formula & space group & case & lab value & functional & remark & result \\
\hline
IrNiGeSi & Pmc2$_{1}$, #26 & uniaxially strained by +1.2% along [001] & - & r²SCAN & - & D(E) averaged from about 0.2 eV below to about 0.2 eV above E$_{F}$ 0.321 states/eV per atom; applied uniaxial stress (σ > 0 for tension) 2.554 GPa \\
TiNbN$_{2}$ & Pmm2, #25 & - & - & vdW-DF-cx & - & D(E) averaged from about 0.2 eV below to about 0.2 eV above E$_{F}$ 0.612 states/eV per atom; average Fermi velocity 2.835 10⁵ m/s \\
NiRu & R-3m & +3.6% biaxial strain in the (0001) plane & - & r²SCAN & - & D(E) averaged from about 0.2 eV below to about 0.2 eV above E$_{F}$ 1.482 states/eV per atom; average Fermi velocity 3.058 10⁵ m/s; strain energy per atom 50.81 meV/atom; mean in-plane stress σ$_{∥}$ (positive = tensile) 17.31 GPa \\
CsMn$_{2}$P$_{2}$ & I4/mmm, #139 & - & ordered moment 2.94 μB (for Mn, at 3.5 K, by neutron diffraction, on a powder) & r²SCAN & doubtful: the run may have ended in a false, metastable or unconverged electronic or spin state & D(E) averaged from about 0.2 eV below to about 0.2 eV above E$_{F}$ 0.576 states/eV per atom; spin polarisation in the vicinity of the Fermi level -21.75 %; maximum local spin moment 2.183 Bohr magnetons \\
V$_{2}$O$_{2}$Se & I4$_{1}$md, #109 & lattice parameters set to V$_{2}$O$_{2}$Te values & - & GGA-PBEsol & - & D(E) averaged from about 0.2 eV below to about 0.2 eV above E$_{F}$ 0.866 states/eV per atom; spin polarisation in the vicinity of the Fermi level 46.08 %; maximum local spin moment 1.068 Bohr magnetons \\
FeCo$_{2}$Mn & C2/m, #12 & - & - & GGA-PBEsol & - & D(E) averaged from about 0.2 eV below to about 0.2 eV above E$_{F}$ 1.216 states/eV per atom; average Fermi velocity 2.555 10⁵ m/s; spin polarisation in the vicinity of the Fermi level -1.61 %; maximum local spin moment 2.380 Bohr magnetons \\
ordered PbSn$_{0.5}$Ge$_{0.5}$ & P$\bar{4}$m2, #115 & uniaxially strained by -3% along [110] & - & DFT-LDA & - & D(E) averaged from about 0.2 eV below to about 0.2 eV above E$_{F}$ 0.138 states/eV per atom; strain energy per atom 3.506 meV/atom; applied uniaxial stress (σ > 0 for tension) -1.135 GPa \\
cubic tantalum carbide & - & uniaxially strained by +1.5% along [001] & - & DFT-LDA & - & D(E) averaged from about 0.2 eV below to about 0.2 eV above E$_{F}$ 0.320 states/eV per atom; average Fermi velocity 9.364 10⁵ m/s \\